Cl1 K2 O1 Rb1 (space group P4/mbm, no. 127) by MN15-L => calculated energy band gap 0.53 eV
ZrNi4Au (space group F-43m) by PET-OMat-S (machine-learned potential) => compression modulus 183 GPa
Al3 In1 N1 Sb3 (space group R3m, no. 160) by PET-OMat-S (machine-learned potential) => lowest optical phonon frequency at Γ (imaginary shown as negative) 62.83 1/cm
Li1 Rh1 S2 (space group P-3m1, no. 164) by r²SCAN => lowest optical phonon frequency at Γ (imaginary shown as negative) 178.4 1/cm, average high-frequency dielectric constant 11.67, orientationally averaged refractive index in the long-wavelength limit 3.416
As2 Ba3 N8 O6 P4 (space group P-1, no. 2), uniaxial strain ∥ [001]: -1.2% by r2SCANh => average volume per atom 13.6 Å^3/atom
N4 Ti1 V2 Zr1 (space group Pmmm, no. 47) by r²SCAN => near-Fermi-level density of states (DOS, window half-width ≈ 0.2 eV) 0.626 states/eV per atom
Al3 Cu1 Pd2 Zr3 (space group P-62m, no. 189) by SevenNet-0 (machine-learned potential) (remark: doubtful: it relaxed to a cell whose proportions differ from the given one's by over 8%) => VRH shear modulus G 17.47 GPa, aggregate Young's modulus Y (VRH) 50.14 GPa, single-crystal elastic constant C11 154.3 GPa, single-crystal elastic constant C12 122.5 GPa, single-crystal elastic constant C13 121.9 GPa, single-crystal elastic constant C33 127.7 GPa
Rb2AuAgSe2 (space group C2/m) by WC => reciprocal of the direction-averaged inverse hole effective mass 0.401 m₀
alpha-Hf, under biaxial strain of -0.5% in the (10-10) plane by r²SCAN => near-Fermi-level density of states (DOS, window half-width ≈ 0.2 eV) 0.664 states/eV per atom, ⟨vF⟩ 4.636 10⁵ m/s, free-carrier plasma energy averaged over all directions 4.316 eV, bulk resistivity × MFP, directional mean 13.95 10⁻¹⁶ Ω m², strain-induced change in total energy 0.622 meV per atom, mean in-plane stress (negative in compression) -1.076 GPa
alpha-B₆O, under 2 GPa by optPBE-vdW => average volume per atom 7.4 Å^3/atom [observed: B6O (R-3m) at ambient pressure: volume 7.37 Å³/atom (diffraction)]
AlW2Mo5 (space group I4/mmm) by GGA-PBEsol => compression modulus 260 GPa
TlHgRhI6 (space group P312) by r²SCAN => calculated lowest direct band-gap energy E_dir 1.255 eV
Ir3 Mo4 Rh1 (space group I4/mmm, no. 139) by HSE => ΔHf -0.31 eV atom⁻¹
double perovskite Ba₂LuSbO₆ by r2SCAN+D3(BJ) => average volume per atom 14.5 Å^3/atom
Cd2 Ga1 Na1 S3 Se1 (space group Cm, no. 8) by r²SCAN => average high-frequency dielectric constant 5.043, orientationally averaged refractive index in the long-wavelength limit 2.246
Br2 Cl1 Nb1 O1 (space group C2, no. 5), under uniaxial strain of -2.4% in the [100] direction, other dimensions fixed by r2SCAN+D3(BJ)-ATM => calculated energy band gap 2.33 eV
Cu1 H3 Sr1 (space group Cmc2₁, no. 36) by GGA-PBEsol => reciprocal of the direction-averaged inverse hole effective mass 0.405 m₀, VRH shear modulus G 23.16 GPa, aggregate Young's modulus Y (VRH) 59.65 GPa, Poisson's ratio (Hill) 0.288, vL (polycrystal) 4.248 km s⁻¹
La1 Na1 Sr2 Te4 (space group P2/m, no. 10) by r²SCAN => average volume per atom 36.1 Å^3/atom
Bi2 Te3 (space group C2/m, no. 12) by r2SCAN+D3(BJ) => crystal density 7.666 g/cc, average nearest-neighbor distance ⟨dNN⟩ 2.948 Å, unit-cell parameter a 15.73 Å, lattice parameter b 4.321 Å, c-axis lattice parameter 10.24 Å, β (conventional cell) 94.56 deg [observed: Bi2 Te3 (rhombohedral, R-3m): density 7.7 g/cm³ (293 K)]
Cd3 Mg2 S4 Te1 (space group R3m, no. 160) by PET-MAD-S 1.6 (machine-learned potential) => average volume per atom 26.2 Å^3/atom
Mg9InSn2 (space group P4/mmm) by SevenNet-0 (machine-learned potential) => ΔHf -0.10 eV atom⁻¹
Al1 B1 Ga1 N3 (space group Imm2, no. 44) by PET-MAD-S 1.6 (machine-learned potential) => Debye temperature from elastic constants 927.3 K
Ba3 In1 O1 (space group Pm-3m, no. 221) by HSE => compression modulus 33 GPa
Ag1 Eu2 Mg1 (space group Amm2, no. 38) by GGA-PBEsol => ⟨vF⟩ 2.082 10⁵ m/s, spin polarization near the Fermi level 48.79 %, VRH shear modulus G 11.93 GPa, aggregate Young's modulus Y (VRH) 31.11 GPa, maximum atom-resolved spin moment 7.003 Bohr magnetons, Poisson's ratio (Hill) 0.303